We ran r2SCANh on Al35GeAs18P18 [Pm] and found that its volume per atom is 21.6 Å3/atom.
We ran r2SCAN on Fe2Co2In [R-3m] and found that its density ρ is 8.73 g cm⁻³, its energy relative to competing phases is 196 meV/atom, its E_coh per atom is 4.22 eV per atom and its density of states at the Fermi level is 0.55 per eV per atom.
We ran HSE06 on Bi2(SeO3)3 [P21/c] and found that its volume per atom is 16.3 Å3/atom. As measured, it has a volume of 15.25 Å³/atom (293 K, diffraction).
We ran HSE06 with spin-orbit coupling on Sr2Pb(AsO4)2 [R-3m] and found that its E_g,dir − E_g (HSE06+SOC) is 0.35 eV and its HSE06 band gap reduction due to spin-orbit coupling is 0.41 eV.
We ran the study of adsorption in BEEF-vdW (on RPBE's structures) on a (112)-oriented Pd5InAs surface [P4/mmm] and found that its BEEF-vdW error estimate for E_ads(H) is 0.11 eV, its BEEF-vdW error estimate for E_ads(O) is 0.24 eV and its BEEF-vdW error estimate for the adsorption energy of hydrogen relative to that of oxygen is 0.20 eV.
We ran r2SCAN on the (001) surface of YMoO3 [Pnma] and found that its surface energy γ is 1.65 J/m2.
We ran r2SCAN on Y3Ag4Al4 [Immm] and found that its density ρ is 5.86 g cm⁻³, its energy relative to competing phases is 83 meV/atom, its E_coh per atom is 3.84 eV per atom and its density of states at the Fermi level is 0.75 per eV per atom.
When wurtzite AlN [P63mc] (no spin) is calculated with r2SCAN+rVV10, the volume per atom is 10.4 Å3/atom. When AlN (P63mc) is measured, the volume is 10.43 Å³/atom (diffraction).
We ran r2SCAN on CuMg17Zn9O27 [Cm] (remark: the magnetic order is undecided) and found that its largest site-resolved magnetic moment is 0.67 μB, its net magnetization is 0.02 T and its energy of the lowest non-ferromagnetic order relative to the ferromagnetic state is 0.0 meV per magnetic atom.
We ran HSE06 on Ca8La8Mn7Fe8ZrO48 [P1] and found that its density ρ is 5.69 g cm⁻³ and its energy relative to competing phases is 10 meV/atom.
We ran r2SCAN's bands and phonons, by Fröhlich's formula on KLi2SbS4 [I-42m] and found that its dimensionless Fröhlich carrier–phonon coupling (greater of α_e and α_h, r²SCAN phonons) is 2.9.
When Cu3Te2Se [Imm2] is calculated with r2SCAN+rVV10 (remark: with most of the surface rearranged), the elongation of the Wulff shape is 1.09, the equilibrium morphology flatness is 1.02, the relative area of the most exposed facet family in the Wulff construction is 38 %, the average surface energy of the equilibrium crystal shape is 0.415 J/m2, the 5 nm particle formation energy is -0.003 eV per atom and the equilibrium crystal shape (ECS) sphericity Ψ is 0.93.
When KPtSb2 [Cmcm] is calculated with r2SCAN+rVV10, the volume per atom is 27.2 Å3/atom.
We ran RPBE on the (001) surface of Sc4FeAl3 [P4/mmm] and found that its E_ad of H using RPBE is -0.60 eV, its CH3 adsorption energy (RPBE) is 0.22 eV and its RPBE adsorption energy of H relative to that of CH3 is -0.82 eV.
We ran r2SCAN+rVV10 on Na2ZnSnO4 [P2/m] and found that its K_0 is 115 GPa.
When a (105)-oriented Hf3TiO8 surface [I-42m] is calculated with r2SCAN, the surface energy γ is 1.50 J/m2.
We ran r2SCAN+rVV10 on scheelite-type SrMoO4 [I41/a] and found that its conduction-band effective mass is 2.88 m₀.
We ran r2SCAN on Ca9Sn3O2 [P-3m1] and found that its calculated band gap is 0.32 eV.
When Rb2V3O8 [P4bm] is calculated with r2SCAN+U, with HSE06's ε∞, the highest longitudinal piezoelectric g constant is 200.2 mV m/N, the highest piezoelectric coupling k² for thickness-longitudinal vibration is 4.9 %, the largest squared coupling factor of the thickness-shear mode is 10.5 % and the largest ratio of the squared effective piezoelectric coefficient e31,f to the absolute permittivity is 0.9 GPa.
We ran r2SCAN on a (211)-oriented Hf2Be2Tl surface [P4/mbm] and found that its surface energy γ is 2.08 J/m2.
When Al7SbC32N16H32Br24 [C2] is calculated with DD-r2SCANH with spin-orbit coupling, the calculated band gap is 3.85 eV.
We ran HSE06 on Mg4ZnSe5 [Cmc21] and found that its total magnetic moment per atom is 0.00 μB per atom.
When AlSiSe3 [P-31m] is calculated with DD-r2SCANH with spin-orbit coupling, the DD-r2SCANH minimum direct gap minus fundamental gap is 0.36 eV.
We ran r2SCAN+rVV10 on Hf3SnO8 [P2] and found that its volume per atom is 12.1 Å3/atom.
When PtSnS [P213] is calculated with HSE06, the calculated band gap is 1.14 eV.
We ran r2SCAN on stetindite (CeSiO4) and found that its volume per atom is 12.7 Å3/atom. As measured, it has a volume of 12.49 Å³/atom (diffraction).
When Ru on the B site (Ru_B) in MgB7 [Imma] is calculated with r2SCAN, against HSE06's band edges, the donor level below the CBM is 0.50 eV, the acceptor transition level relative to the valence band maximum is 1.82 eV and the depth of the defect's deepest level from the nearer band edge is 0.51 eV.
We ran r2SCAN on the Al interstitial (Al_i) in Hf4CN3 [R-3m] and found that its change in total magnetic moment of the cell on adding one Al atom is 0.00 μB.
We ran r2SCAN0 on Bi11SbF36 [C2] and found that its total magnetic moment per atom is 0.00 μB per atom.
We ran r2SCAN+rVV10 on stannite Cu2BeSnSe4 [I-42m] and found that its volume per atom is 21.2 Å3/atom.
When Lu2Ni4SiP3 [P4mm] is calculated with r2SCAN, the total magnetic moment per atom is 0.00 μB per atom.
We ran r2SCAN on Sr3Pt2Ga [Pnma] and found that its K_0 is 43 GPa.